First-principles data

We ran PBEsol+SOC on Au2Ni4MnMgN2 (I4/mmm) (remark: not the ground state) and found that its net magnetic moment is 0.35 μB per atom. We ran HSE06 on TiPtCoAl (F-43m) (remark: not the ground state) and found that its net magnetic moment is 0.50 μB per atom. We ran r2SCAN on CoRh (Amm2) (on the lattice of FeCo) (remark: doubtful: it relaxed to a cell whose proportions differ from the given one's by over 8%) and found that its net magnetic moment is 1.36 μB per atom. We ran HSE06 on Fe3CrZr2 (R-3m) (remark: not the ground state) and found that its net magnetic moment is 1.52 μB per atom. When Mn3Sn (Pm-3m) is calculated with HSE06 (remark: not the ground state), the net magnetic moment is 3.28 μB per atom. When Gd2O3 (R-3c) is calculated with r2SCAN, the net magnetic moment is 2.80 μB per atom. We ran PBEsol+SOC on Mn2TiCrTa2 (C2/m) and found that its net magnetic moment is 0.23 μB per atom. When CuNi2 (P-3m1) is calculated with LDA, the net magnetic moment is 0.25 μB per atom. When Ca2LaRuO6 (P-1) (on the lattice of Ba2LaRuO6) is calculated with HSE06, the net magnetic moment is 0.30 μB per atom. We ran PBEsol on GaFe2Mn (Fm-3m) (on the lattice of MnFe2Si) and found that its net magnetic moment is 0.51 μB per atom. We ran HSE06 on FeNaCs2Cl6 double perovskite (+2.25% shear strain between [001] and [110]) and found that its net magnetic moment is 0.50 μB per atom. When CuNi2MnN (P4/mmm) is calculated with optB86b-vdW (remark: not the ground state), the net magnetic moment is 0.75 μB per atom. We ran PBEsol on Cs2NiO2 (I4/mmm) and found that its net magnetic moment is 0.40 μB per atom. When MnFeCoSn (Pmmm) is calculated with PBEsol+SOC, the net magnetic moment is 1.49 μB per atom. Experimentally, MnFeCoSn (F-43m) has a saturation moment per atom of 1.025 μB (5 K, SQUID-VSM magnetometry). We ran r2SCAN on Co3PtN (Pm-3m) (+2% biaxial strain in the (001) plane, other dimensions held) and found that its net magnetic moment is 1.13 μB per atom. When VAgBaNaSe4 (I-4) is calculated with r2SCAN, the net magnetic moment is 0.12 μB per atom.